As measured, CdCr2S4 (Fd-3m) has a volume of 19.05 Å³/atom (diffraction). Within r2SCAN, cadmium chromium sulfide thiospinel is found to have a V/N of 19 A^3/atom.